According to r2SCAN, the neutral V_Cs defect in CsKS (space group P4/nmm) (supercell size: 24 atoms) has a net spin magnetisation per cell of 0.999 Bohr magnetons and a largest atomic spin magnetic moment of 0.139 Bohr magnetons.
According to HSE06, PdNi3GeSi3 (space group Pm) has an electronic density of states near the Fermi level (within about 0.4 eV) of 0.232 states/eV per atom.
At the HSE06+D3 level, CuF3 (space group C2/m) shows an average volume per atom of 12.5 Å^3/atom.
According to r2SCAN, In3GaAs2Sb2 (space group Amm2) has a bulk elastic modulus of 51 GPa.
According to PBEsol, the (10-11) surface of Fe3Ga2 (space group R-3m) (16.7 Å film) has a net spin moment of 1.09 μB/atom.
At the PET-OMat-S (machine-learned potential) level, the (100) facet of Mn3Al2B2 (space group Cmmm) (7.1 Å thin film) shows a surface formation energy of 2.63 J/m².
At the r2SCAN level, Ba3CaZn2N2Sb2 (space group Pm) shows a calculated bandgap energy of 0.62 eV.
At the PBEsol level, Mg4La3Sc (space group P4/mmm) shows a formation energy from the elements of -0.06 eV/atom.
According to r2SCAN, a sheet of Nb2MoS6 has a work function Φ of 6.22 eV.
At the PBEsol level, the (10-10) surface of AuCu3Sn4 (space group P-3m1) (7.2 Å film) shows a work function Φ of 4.25 eV.
At the HSE06 level, the (100) facet of Cs2AsF5 (space group I4mm) (16.5 Å thin film) shows a conduction band minimum below the vacuum level of 1.21 eV.
According to r2SCAN+SOC, Ca2LaYIr2Zn2 (space group C2) (remark: doubtful: it includes the strain energy of another functional's geometry) has a formation energy from the elements of -0.52 eV/atom.
According to PBEsol, the neutral Pb_Sn defect in MgPbSnS3 (space group P3m1) (supercell size: 24 atoms) has a calculated occupied-unoccupied gap of 0.081 eV.
According to r2SCAN+rVV10, cubic La2O3 (space group Ia-3) has a formation energy from the elements of -3.72 eV/atom. In the lab, La2O3 (P-3m1) shows a formation enthalpy of -3.7249 eV/atom.
At the rMS-RPBEl level, the (100) surface of LaPd2GaGe (space group P4/nmm) (8.6 Å film) shows a work function Φ of 3.71 eV.
According to r2SCAN+rVV10, WIrCo2 (space group Cmcm) has a calculated bandgap energy of 0.00 eV.
At the vdW-DF2 level, the (111) facet of Ba2OsH6 (space group Fm-3m) (4.6 Å thin film) shows an ionization potential of 2.20 eV.
At the r2SCAN level, a neutral Sc vacancy (next to 6 Cu, 2 Mg and 6 Sc) in MgSc6Cu5 (space group Cmmm) (36-atom cell, from the pure elements) shows a defect formation enthalpy ΔHf of 0.71 eV.
At the HSE06 level, MgZn2O3 (space group Pmn21) shows a calculated bandgap energy of 2.95 eV. In experiments on MgZn2O3 (alloy, P63mc), the band gap is 3.99 eV (film, optical transmission).
According to PBEsol+DMFT, TiAs (space group P213) has a largest lasting magnetic moment of any d shell in the paramagnetic regime of 0.120 Bohr magnetons, a largest instantaneous d-electron local moment of 1.621 Bohr magnetons and a quasiparticle mass enhancement of 1.164.
At the r2SCAN+D3(BJ) level, the (11-20) facet of Sr2AgO2Br (space group R-3m) (8.0 Å thin film) shows a surface formation energy of 0.78 J/m².
According to PBEsol, CuGeNO (space group Pmc21) has an average volume per atom of 13.2 Å^3/atom.
At the HISS level, the (010) facet of Zr3C2O (space group C2/m) (14.7 Å thin film) shows a calculated bandgap energy of 0.00 eV.
At the rVV10 level, Rh substituting for W in 2H-WS2 (space group P63/mmc) (1 in 8) (remark: doubtful) shows an energy of substitution of 3.55 eV.
According to B3PW91, the Ba_Rb defect (10-fold site) in Rb4SSe (space group R-3m) (sublattice concentration 1/16) (remark: doubtful: the k-mesh, or the interpolation on it, may be too coarse) has a calculated largest spacing between adjacent energy levels near the Fermi level of 2.090 eV.
At the HSE06 level, PtPdAg14 (space group Amm2) shows an electronic density of states near the Fermi level (within about 0.4 eV) of 0.256 states/eV per atom.
At the vdW-DF2 level, the (110) facet of Fe5Al4Si (space group P4/mmm) (8.0 Å thin film) (remark: doubtful: it includes the strain energy of another functional's geometry) shows a surface formation energy of 1.58 J/m².
At the MACE-MPA-0 (machine-learned potential) level, Ag5BiTe6 (space group C2/m) shows a min. optical phonon freq. at Γ (imag. as negative) of 15.27 cm-1.
At the HSE06 level, the neutral Ru_Hf defect in HfRuNiSi2 (space group I-4m2) (25-atom cell, chemical potentials of the pure elements) (remark: doubtful: it includes the strain energy of another functional's geometry) shows a defect formation enthalpy ΔHf of 3.08 eV.
At the LDA level, Sr4CdInSi2 (space group Pmm2) shows an electronic density of states near the Fermi level (within about 0.4 eV) of 0.601 states/eV per atom.
According to PBEsol, AlSiP3 (space group Pnma) has a calculated bandgap energy of 0.16 eV.
At the r2SCAN+D3(BJ) level, Y6Cu2Zn3Ag (space group I4mm) shows an electronic density of states near the Fermi level (within about 0.4 eV) of 0.713 states/eV per atom.